When tetragonal cupric oxide in P4₂/mmc, No. 131 is calculated with r2SCAN+U, the volume per atom is 10.8 Å³ per atom. Measurements on CuO (C2/c) find a volume of 10.11 Å³/atom (diffraction).
When tetragonal tungsten phosphide in I4₁md, No. 109 is calculated with the Boltzmann equation for a metal (r2SCAN, scaled by Ziman's formula, with PBEsol's spin-orbit correction), the phonon-limited resistivity at 77 K from the Ziman formula (r2SCAN, including any spin-orbit correction) is 4.24 μΩ-cm.
We ran r²SCAN on cubic thulium dihydride in Fm3̄m, No. 225 and found that its calculated density is 8.78 g/cc and its N(EF) is 0.19 per eV per atom. In experiments on TmH2 (Fm-3m), the density is 8.61 g/cm³ (fluorite).
We ran r2SCAN+rVV10 on TlInS2 in C2/c and found that its calculated Eg (direct) is 1.78 eV. When it is measured, the smallest direct gap is 2.58 eV (layered, 10 K, absorption and reflection spectroscopy).
When tetragonal ZrWO₄ in I4₁/amd, No. 141 is calculated with r2SCAN+U, the modulus of elasticity in shear is 143 GPa and the E is 366 GPa.
When rhombohedral CaScZnGaAs₂O₂ in R3m, No. 160 is calculated with r²SCAN, the calculated density is 4.76 g/cc, the E_hull (compound itself excluded from the hull) is 214 meV per atom and the crystal binding energy relative to isolated atoms is 4.50 eV per atom.
We ran r²SCAN on rhombohedral LiMoN₂ in R3m, No. 160 (remark: the magnetic order is undecided) and found that its magnetic moment per atom is 0.08 Bohr magnetons per atom.
When rhombohedral Mg₂RhIrO₆ in R3, No. 146 (double counting: following, bands: r2scan, kelvin: 600) is calculated with r2SCAN+DMFT at 600 K, the change in resistivity ρ on lowering the assumed scattering rate from Γ to Γ/10 is 84 %.